Computed values

At the r2SCAN+rVV10 level, ArFe2F6 (Fd-3m) shows a largest atomic magnetic moment of 4.00 μB, a saturation magnetisation μ_0M_s of 0.00 T and a lowest energy among non-FM spin configurations, referenced to FM of -120 meV per magnetic atom.

At the r2SCAN+rVV10 level, lithium aluminum disulfide (LiAlS₂) (I-42d) shows a calculated band gap of 3.93 eV.

At the r2SCAN+rVV10 level, K₅AuO₂I₂ (Pbam) shows a cell volume per atom of 27.1 Å³/atom. Measurements on it find a volume of 27.84 Å³/atom (diffraction).

At the DFT-HSE06 level, La₂MnVO₆ (P2₁/c) shows a net magnetic moment μ of 0.00 μ_B/atom.

At the a Pourbaix diagram (r2SCAN, with tabulated energies of ions and oxides) level, Th₅O₈Se₂ (I4/mmm) shows a max. dissolved or volatilized atom fraction (O and H not counted, pH 7, E = −0.7 to 0.7 V) of 29 %, a PBR based on oxygen-containing solid products at the largest decomposition driving force (pH 7, −0.7 to 0.7 V) of 0.9 and a maximum Pourbaix decomposition energy at pH 7 from −0.7 to 0.7 V of 0.30 eV atom⁻¹.

At the the RPA on formation and cohesion (on PBEsol's orbitals) level, ZrIn (P4/mmm) (remark: from hcp Zr and fcc In) shows a compound formation energy from RPA total energies of -0.41 eV atom⁻¹.

According to DFT-r2SCAN, BiIrSe (P2₁/c) has a bulk modulus K of 118 GPa.

At the r2SCAN+rVV10 level, CaAuBi (P6₃mc) shows a cell volume per atom of 25.7 Å³/atom. In experiments on CaAuBi (F-43m), the volume is 26.80 Å³/atom (diffraction).

According to HSEsol, Ba₂ZnS₃ (Cmcm) has a calculated band gap of 2.85 eV. In experiments on Ba2ZnS3 (Pnma), the band gap is 3.18 eV (powder, optical absorption spectrum).

At the r2SCAN+U level, Ag2MnTeO6 (R3) shows a cell volume per atom of 12.8 Å³/atom.

According to DFT-PBE, Sc₃Hf₃NiGa₂ (P-62m) has a calculated band gap of 0.00 eV.

At the PBE+U level, Ba₃MnTc₂O₉ (R-3m) shows a net magnetic moment μ of 0.20 μ_B/atom.

At the DD-r2SCANH with spin-orbit coupling level, olivine-type calcium orthogermanate shows a bandgap difference (lowest direct − fundamental, DD-r2SCANH) of 0.06 eV.

At the r2SCAN+U level, CaMoF₆ (P4/mnc) shows a ρ_calc of 2.83 g/cm³ and a decomposition energy ΔEd (compound minus competing phases) of -33 meV atom⁻¹.

According to r2SCAN+U+rVV10, iron tetrafluoride (FeF₄) (R-3) has a cell volume per atom of 12.8 Å³/atom.

At the DFT-r2SCAN level, WPt₃ (I4/mmm) shows a ρ_calc of 21.02 g/cm³, a decomposition energy ΔEd (compound minus competing phases) of 54 meV atom⁻¹, a cohesive energy Ec of 6.50 eV atom⁻¹ and a Fermi-level density of states of 0.67 per eV per atom.